DFT results

Calculations on trigonal K3NaCr2O8 with HSE06 yield a computed band gap of 4.40 eV.

With SevenNet-0 (machine-learned potential), we obtain for K2AgVSe4 (Fddd) (-2% biaxial strain in the (001) plane) a volume of 29.9 Å³/atom. In experiments on unstrained K2AgVSe4 (Fddd), the volume is 28.67 Å³/atom (diffraction).

Calculations on GaAl2B3N6 (P3m1) (+1.5% shear strain between [11-20] and [1-100]) with r2SCAN (remark: without LO-TO splitting) yield a highest zone-center phonon frequency of 1228 cm-1.

Calculations on alpha-Ga2O3 (R-3c) (+1% biaxial strain in the (0001) plane) with PBEsol yield a lowest optical phonon at the zone centre (negative if imaginary) of 148.6 cm⁻¹.

With PBEsol, we obtain for TiNbSi2 (Immm) (-3.6% uniaxial strain along [010], other dimensions held) (remark: without LO-TO splitting) a highest zone-center phonon frequency of 400 cm-1.

With SevenNet-l3i5+D3(BJ) (machine-learned potential), we obtain for KNaHI (P4mm) a lowest optical phonon at the zone centre (negative if imaginary) of 44.13 cm⁻¹.

Calculations on AgBiO2 (C2/m) with SevenNet-0 (machine-learned potential) yield a volume of 19.0 Å³/atom.

Calculations on δ′-NbN (P6_3/mmc) with r2SCAN yield a density of states within about 0.2 eV of the Fermi level of 0.175 states/eV per atom.

Calculations on zinc-blende ZnS (+1.5% biaxial strain in the (001) plane) with PET-OMat-S (machine-learned potential) yield a lowest optical phonon at the zone centre (negative if imaginary) of 252.4 cm⁻¹.

With AM05, we obtain for BaSrRu2O6 (Imm2) (+1.5% uniaxial strain along [010]) a net magnetic moment of 0.23 μB/atom.

With PBE, we obtain for AlNbO4 (P-4m2) (at 10 GPa) (remark: doubtful) a hole mass (harmonic mean over directions) of 1.126 m_e.

Calculations on NiAgCu4Al2 (R3m) (-0.8% uniaxial strain along [11-20]) with PBE yield a volume of 13.1 Å³/atom.

With PBE, we obtain for Nb2VN3 (P-6m2) (at 4 GPa) a density of states within about 0.2 eV of the Fermi level of 0.144 states/eV per atom.

Calculations on D022 NbAl3 (+1.2% uniaxial strain along [001]) with r2SCAN yield a density of states within about 0.2 eV of the Fermi level of 0.118 states/eV per atom, an energy relative to the unstrained cell of 1.893 meV/atom and a uniaxial stress, positive in tension of 3.288 GPa.

With LDA, we obtain for LuGa2AlS6 (R3) a computed smallest direct gap of 1.125 eV.

Calculations on Pb2STe (P4/nmm) (at 3 GPa) with r2SCAN yield a change in volume of -5.453 %.